Within PBE, Ti2LaKO6 (Amm2) (at 4 GPa) is found to have a cell volume per atom of 12.0 Å^3/atom. Within GFN1-xTB (tight binding), ordered WS0.5Se1.5 (P-3m1) is found to have a cell volume per atom of 18.4 Å^3/atom. CrF2 (P21/c) (+1.5% uniaxial strain along [100]) was studied in r2SCAN, where its cell volume per atom equals 13.0 Å^3/atom. Measurements on unstrained CrF2 (P21/c) find a volume of 12.96 Å³/atom (diffraction). Al3PAs2 (I-4m2) was studied in SevenNet-l3i5 (machine-learned potential), where its cell volume per atom equals 22.5 Å^3/atom. Within MACE-MPA-0 (machine-learned potential), Sn2YKO6 (Fm-3m) is found to have a cell volume per atom of 13.5 Å^3/atom. Within r2SCAN, SbNbO4 (Cmmm) is found to have a cell volume per atom of 13.4 Å^3/atom. Experimentally, SbNbO4 (Pna21) has a volume of 13.47 Å³/atom (diffraction). Within PBEsol, Ni2Pt3Fe5 (P4/mmm) (-3% biaxial strain in the (100) plane) is found to have a cell volume per atom of 12.0 Å^3/atom. Within PBEsol, HgMg2SeTe2 (I-4m2) (+3.6% biaxial strain in the (001) plane) is found to have a cell volume per atom of 31.4 Å^3/atom. Within PBEsol, Mg2CdCaSe4 (Cm) (+3% biaxial strain in the (001) plane) is found to have a cell volume per atom of 29.1 Å^3/atom. wurtzite GaSb (-1% uniaxial strain along [11-20]) was studied in PBEsol, where its cell volume per atom equals 28.4 Å^3/atom. BaSc2NbO6 (R32) was studied in PBE, where its cell volume per atom equals 13.8 Å^3/atom. Within PBE, Tl2Na4CSe (R-3m) is found to have a cell volume per atom of 25.7 Å^3/atom. Within PBEsol, fcc In is found to have a cell volume per atom of 25.4 Å^3/atom. In experiments on In (I4/mmm), the volume is 26.14 Å³/atom (diffraction). GaLi2 (P-62m) was studied in r2SCAN (remark: doubtful), where its cell volume per atom equals 15.7 Å^3/atom. When GaLi2 (Cmcm) is measured, the volume is 15.83 Å³/atom (diffraction). PbHgSe2 (P3m1) was studied in PBEsol, where its cell volume per atom equals 33.2 Å^3/atom. Within PET-OMAD-S (machine-learned potential), ZrS2 (Pca2_1) (+1.5% uniaxial strain along [100]) is found to have a cell volume per atom of 19.5 Å^3/atom.